DFT results

Formula & Space group & observed & Theory & Result \\
\hline
Ag$_3$Bi$_3$SnS$_8$ & R$\bar{3}$m & - & r²SCAN shifted to the HSE06 gap & refractive index at long wavelengths 3.42; electronic permittivity 11.7; refractive index at 589 nm 4.24; birefringence at long wavelengths 0.280; birefringence at 589 nm 0.475; onset of direct absorption at 1 per μm 1.85 eV \\
KAlBr6 & P1 & - & r²SCAN+rVV10 shifted to the HSE06 gap & refractive index at long wavelengths 1.86; electronic permittivity 3.45; refractive index at 589 nm 1.94; birefringence at long wavelengths 0.489; birefringence at 589 nm 0.634; onset of direct absorption at 1 per μm 3.42 eV \\
FrPt(SO$_4$)$_2$ & P$\bar{1}$ & - & r²SCAN shifted to the HSE06 gap & refractive index at long wavelengths 1.93; electronic permittivity 3.71; refractive index at 589 nm 2.23; birefringence at long wavelengths 0.419; birefringence at 589 nm 0.800; onset of direct absorption at 1 per μm 1.83 eV \\
Sr$_2$(Se$_2$O$_5$)(SeO$_3$) & P$\bar{1}$ & - & r²SCAN shifted to the HSE06 gap & refractive index at long wavelengths 1.77; electronic permittivity 3.15; refractive index at 589 nm 1.80; birefringence at long wavelengths 0.120; birefringence at 589 nm 0.135; Abbe number 36 \\
AgInSeS & Cc & - & r²SCAN+rVV10 shifted to the HSE06 gap & refractive index at long wavelengths 2.62; electronic permittivity 6.85; refractive index at 589 nm 2.79; birefringence at long wavelengths 0.063; birefringence at 589 nm 0.135; onset of direct absorption at 1 per μm 1.33 eV \\
MgPSe$_2$S & C2/m & - & r²SCAN+rVV10 shifted to the HSE06 gap & refractive index at long wavelengths 2.44; electronic permittivity 5.93; refractive index at 589 nm 2.57; birefringence at long wavelengths 0.327; birefringence at 589 nm 0.390; Abbe number 15 \\
NiMoF$_6$ & R$\bar{3}$ & - & r²SCAN+U shifted to the HSE06 gap & refractive index at long wavelengths 1.65; electronic permittivity 2.73; refractive index at 589 nm 1.69; birefringence at long wavelengths 0.021; birefringence at 589 nm 0.027; onset of direct absorption at 1 per μm 2.47 eV \\
Li$_3$Nd$_2$(BO$_3$)$_3$ & P2$_1$/c & - & r²SCAN shifted to the HSE06 gap & refractive index at long wavelengths 1.77; electronic permittivity 3.12; refractive index at 589 nm 1.79; birefringence at long wavelengths 0.071; birefringence at 589 nm 0.075; Abbe number 59 \\
cubic NaFr$_2$SbCl$_6$ & Fm$\bar{3}$m & - & r²SCAN+rVV10 shifted to the HSE06 gap & refractive index at long wavelengths 1.87; electronic permittivity 3.51; refractive index at 589 nm 1.93; Abbe number 20; onset of direct absorption at 1 per μm 4.08 eV; computed onset above band gap 0.19 eV \\
MnGa2Br6Cl2 & C2/m & - & r²SCAN+U+rVV10 shifted to the HSE06 gap & refractive index at long wavelengths 1.85; electronic permittivity 3.41; refractive index at 589 nm 1.89; birefringence at long wavelengths 0.064; birefringence at 589 nm 0.070; Abbe number 29 \\
SrLaMnWO6 & I-4 & - & r²SCAN+U shifted to the HSE06 gap & refractive index at long wavelengths 2.23; electronic permittivity 4.98; refractive index at 589 nm 2.38; birefringence at long wavelengths 0.120; birefringence at 589 nm 0.127; onset of direct absorption at 1 per μm 2.07 eV \\
SrZnF$_4$ & I4/mcm & SrZnF4 (I41/a): refractive index = 1.455 (at 589 nm, mean index of uniaxial crystal) & r²SCAN shifted to the HSE06 gap & refractive index at long wavelengths 1.47; electronic permittivity 2.17; refractive index at 589 nm 1.48; birefringence at long wavelengths 0.006; birefringence at 589 nm 0.006; Abbe number 94 \\
Sr$_2$LaCu$_3$O$_6$ & P4/mmm & - & r²SCAN shifted to the HSE06 gap & refractive index at long wavelengths 2.20; electronic permittivity 4.84; refractive index at 589 nm 2.34; birefringence at long wavelengths 0.286; birefringence at 589 nm 0.396; onset of direct absorption at 1 per μm 2.91 eV \\
Na$_3$LaPu$_2$Se$_6$ & C2/m & - & r²SCAN+rVV10 shifted to the HSE06 gap & refractive index at long wavelengths 2.30; electronic permittivity 5.31; refractive index at 589 nm 2.46; birefringence at long wavelengths 0.202; birefringence at 589 nm 0.294; onset of direct absorption at 1 per μm 2.49 eV \\
K$_5$Li$_2$EuF$_{10}$ & Pnma & - & r²SCAN shifted to the HSE06 gap & refractive index at long wavelengths 1.39; electronic permittivity 1.94; refractive index at 589 nm 1.40; birefringence at long wavelengths 0.001; birefringence at 589 nm 0.001; Abbe number 130 \\
Hf$_2$Pd$_2$InBi & I$\bar{4}$2d & - & r²SCAN shifted to the HSE06 gap & refractive index at long wavelengths 4.48; electronic permittivity 20.1; refractive index at 589 nm 4.94; birefringence at long wavelengths 0.038; birefringence at 589 nm 0.390; onset of direct absorption at 1 per μm 0.97 eV \\
La(CO$_3$)F & P$\bar{6}$2m & - & r²SCAN shifted to the HSE06 gap & refractive index at long wavelengths 1.70; electronic permittivity 2.88; refractive index at 589 nm 1.71; birefringence at long wavelengths 0.083; birefringence at 589 nm 0.087; Abbe number 69 \\
β-HfNI & - & - & r²SCAN shifted to the HSE06 gap+SOC & refractive index at long wavelengths 2.57; electronic permittivity 6.59; refractive index at 589 nm 2.71; birefringence at long wavelengths 0.033; birefringence at 589 nm 0.013; onset of direct absorption at 1 per μm 2.80 eV \\
ErVO$_4$ & I4$_1$/a & - & r²SCAN shifted to the HSE06 gap & refractive index at long wavelengths 2.18; electronic permittivity 4.73; refractive index at 589 nm 2.24; birefringence at long wavelengths 0.125; birefringence at 589 nm 0.139; Abbe number 24 \\
Sr$_2$NCl & R$\bar{3}$m & - & r²SCAN shifted to the HSE06 gap & refractive index at long wavelengths 2.05; electronic permittivity 4.20; refractive index at 589 nm 2.15; birefringence at long wavelengths 0.006; birefringence at 589 nm 0.004; Abbe number 12 \\
Ga$_4$SnSb$_2$Se & I$\bar{4}$2m & - & r²SCAN+rVV10 shifted to the HSE06 gap & refractive index at long wavelengths 3.74; electronic permittivity 14.0; refractive index at 589 nm 4.55; birefringence at long wavelengths 0.083; birefringence at 589 nm 0.134; onset of direct absorption at 1 per μm 0.83 eV \\
NaCuNpSe3 & Cmcm & - & r²SCAN shifted to the HSE06 gap & refractive index at long wavelengths 2.67; electronic permittivity 7.11; refractive index at 589 nm 3.29; birefringence at long wavelengths 0.356; birefringence at 589 nm 0.736; onset of direct absorption at 1 per μm 1.90 eV \\
SrYAgSe$_3$ & C2/m & - & r²SCAN+rVV10 shifted to the HSE06 gap & refractive index at long wavelengths 2.57; electronic permittivity 6.60; refractive index at 589 nm 2.82; birefringence at long wavelengths 0.043; birefringence at 589 nm 0.075; onset of direct absorption at 1 per μm 2.16 eV \\
SnSe & R3m & SnSe (Pnma): refractive index = 3.8 (at 589 nm), electronic permittivity = 16 (single crystal, along c, 295 K, far-infrared reflectance) & r²SCAN+rVV10 shifted to the HSE06 gap & refractive index at long wavelengths 7.06; electronic permittivity 49.9; refractive index at 589 nm 5.23; birefringence at long wavelengths 0.155; birefringence at 589 nm 0.157; onset of direct absorption at 1 per μm 0.20 eV \\
TlCoZrS$_3$ & P2$_1$/m & - & r²SCAN shifted to the HSE06 gap & refractive index at long wavelengths 3.01; electronic permittivity 9.05; refractive index at 589 nm 3.34; birefringence at long wavelengths 0.511; birefringence at 589 nm 0.490; onset of direct absorption at 1 per μm 1.19 eV \\
Ga2(HPO3)3 & P63/m & - & r²SCAN shifted to the HSE06 gap & refractive index at long wavelengths 1.61; electronic permittivity 2.61; refractive index at 589 nm 1.63; birefringence at long wavelengths 0.023; birefringence at 589 nm 0.023; Abbe number 70 \\
Tl$_2$CaBr$_4$ & Pbam & - & r²SCAN+rVV10 shifted to the HSE06 gap & refractive index at long wavelengths 2.01; electronic permittivity 4.05; refractive index at 589 nm 2.09; birefringence at long wavelengths 0.082; birefringence at 589 nm 0.096; Abbe number 19 \\
BaGa$_2$(P$_2$O$_7$)$_2$ & P$\bar{1}$ & - & r²SCAN shifted to the HSE06 gap & refractive index at long wavelengths 1.62; electronic permittivity 2.62; refractive index at 589 nm 1.63; birefringence at long wavelengths 0.020; birefringence at 589 nm 0.021; Abbe number 79 \\
Tl$_2$GeBrCl$_3$ & I4mm & - & r²SCAN+rVV10 shifted to the HSE06 gap & refractive index at long wavelengths 2.33; electronic permittivity 5.45; refractive index at 589 nm 2.68; birefringence at long wavelengths 0.076; birefringence at 589 nm 0.377; onset of direct absorption at 1 per μm 1.95 eV \\
RbSc2Br6 & C2/m & - & r²SCAN+rVV10 shifted to the HSE06 gap & refractive index at long wavelengths 1.95; electronic permittivity 3.82; birefringence at long wavelengths 0.405; birefringence at 589 nm 0.896; onset of direct absorption at 1 per μm 1.62 eV; computed onset above band gap 0.09 eV \\
orthorhombic Be$_2$Li$_2$RbH$_7$ & Pnma & - & r²SCAN shifted to the HSE06 gap & refractive index at long wavelengths 1.64; electronic permittivity 2.69; refractive index at 589 nm 1.67; birefringence at long wavelengths 0.020; birefringence at 589 nm 0.023; Abbe number 33 \\
LaTcO$_4$Cl & C2/m & - & r²SCAN shifted to the HSE06 gap & refractive index at long wavelengths 1.96; electronic permittivity 3.83; refractive index at 589 nm 1.99; birefringence at long wavelengths 0.160; birefringence at 589 nm 0.193; onset of direct absorption at 1 per μm 1.96 eV \\